Task: estimate the PBEsol result for the neutral point defect P_Ga (next to 4 P) in ordered GaP0.5As0.5 (F-43m) (32-atom cell) (remark: doubtful).
Answer: M_tot per cell 0.189 μB and largest local spin magnetic moment μ_spin 0.024 μB

Q: What does PBE+D3(BJ) give for AlBNAs (P-6m2)?
A: The unit-cell edge length a is 3.257 Å, the cell length c is 6.611 Å, the volumetric mass density is 3.465 g cm⁻³, the average nearest-neighbor distance ⟨dNN⟩ is 1.880 Å and the avg. distance from Al to its 3 NNs is 1.880 Å.

Q: What does PET-OMat-S (machine-learned potential) give for AlSc3InYN6 (Cm)?
A: The polycrystalline transverse sound velocity is 4.490 km s⁻¹ and the Debye temperature from elastic constants is 648.3 K.

Experiment gives Cs2SnCl6 (Fm-3m) a volume of 30.77 Å³/atom (diffraction).
Q: What does PET-OMAD-S+D3(BJ) (machine-learned potential) give for vacancy-ordered double perovskite cesium hexachlorostannate?
A: The cell volume per atom is 28.2 Å3/atom.

Q: What does PBEsol+D3(BJ) give for a 2D sheet of Sb2SSeTe (P21/m) (1 layer)?
A: The theoretical band-gap energy is 0.60 eV.

Task: estimate the PBE+D3(BJ) result for Sb substituting for Ti in HfTiSe4 (P-3m1) (1 in 4).
Answer: density of states N(E) averaged over approximately EF ± 0.4 eV 0.236 states/eV per atom

Q: What does MACE-MPA-0 (machine-learned potential) give for the (100) surface plane of SnSb (tin antimonide) (I-4m2) (6.0 Å film)?
A: The surface energy is 0.24 J/m2.

Q: What does r2SCAN give for AgNa3C2O6 (P-6m2) (remark: doubtful: the cell and its end members may not have kept one structure)?
A: The mixing energy relative to Na2CO3 and Ag2CO3 in the P63/mmc structure is -13.57 meV/atom.

In experiments on As2S3 (P21/c), the volume is 23.38 Å³/atom (diffraction).
Q: What does SevenNet-0+D3(BJ) (machine-learned potential) give for As2S3 (arsenic trisulfide) (P21/c)?
A: The cell volume per atom is 21.2 Å3/atom.

Task: estimate the HSE06 result for ordered GaAs0.25Sb0.75 (Amm2).
Answer: theoretical highest occupied to lowest unoccupied eigenvalue gap 0.061 eV

Q: What does r2SCAN give for the neutral point defect O_i in C15 Laves phase Pd2Ba (Fd-3m) (24-atom cell, Ba-rich)?
A: The defect formation energy is -1.09 eV.

Q: What does vdW-DF-C09 give for the neutral point defect V_C (site 2 of 2) in graphite (carbon) (P63/mmc) (48-atom cell, from the pure elements) (remark: doubtful: it includes the strain energy of another functional's geometry)?
A: The defect formation energy is 8.05 eV.

Q: What does HSE06@PBE give for the neutral point defect V_F in ReO3-type aluminum fluoride (32-atom cell) (remark: doubtful)?
A: The M_tot per cell is 1 μB.

Q: What does PW91 give for ramsdellite MnO2 (Pnma) (remark: not the ground state)?
A: The total magnetic moment per atom is 1.00 μ_B/atom.

Measurements on NaBiS2 (alloy, Fm-3m) find a band gap of 1.4 eV (nanostructure, optical absorption).
Task: estimate the HSE06@PBE result for the (11-20) surface plane of NaBiS2 (sodium bismuth sulfide) (R-3m) (16.3 Å film).
Answer: theoretical band-gap energy 2.26 eV

Q: What does LDA (VWN) give for pilsenite (Bi4Te3) (R-3m)?
A: The theoretical highest occupied to lowest unoccupied eigenvalue gap is 0.000 eV.

Q: What does MACE-MPA-0 (machine-learned potential) give for the NiPtV (010) surface (Imm2) (9.1 Å film)?
A: The surface energy is 2.56 J/m2.

Task: estimate the LDA result for the ordered Ga0.5Al0.5As (010) surface (Cm) (6.0 Å film) (remark: doubtful: it includes the strain energy of another functional's geometry).
Answer: surface energy 0.91 J/m2

Q: What does PBEsol give for the neutral point defect H_i in CuAl2 (P-3m1) (under +2% of biaxial strain in the (0001) plane ({111} on the underlying cubic axes), 27-atom cell, Al-rich) (remark: doubtful)?
A: The defect formation energy is 0.46 eV.

Q: What does LDA give for ordered Al0.5In0.5P0.5As0.25Sb0.25 (Pm)?
A: The effective mass of electrons is 0.09 m0.

Task: estimate the revPBE+D3(BJ) result for the point defect Pb_Al in AlN (aluminum nitride) (under +1% of biaxial strain in the (0001) plane, 2.78% Pb).
Answer: M_tot per cell 1 μB and largest local spin magnetic moment μ_spin 0.212 μB

Task: estimate the PET-MAD-S 1.6 (machine-learned potential) result for Na4HF3 (Pm-3m).
Answer: Debye temperature from elastic constants 503.4 K

Q: What does PBE give for the neutral point defect V_Lu in B2 AuLu (Pm-3m) (32-atom cell)?
A: The avg. 1NN radial relaxation around the defect (+ outward, − inward) is 0.151 Å and the maximum atomic displacement in the host lattice is 0.157 Å.

Experiment gives GaAs (F-43m) a shear modulus of 46.6 GPa and a Young's modulus of 119 GPa (single crystal).
Q: What does PET-OMAD-S (machine-learned potential) give for rock-salt gallium arsenide?
A: The shear modulus (VRH average) is 24.22 GPa, the E_Hill is 65.69 GPa, the C11 is 166.8 GPa, the C12 is 30.67 GPa and the C44 is 10.02 GPa.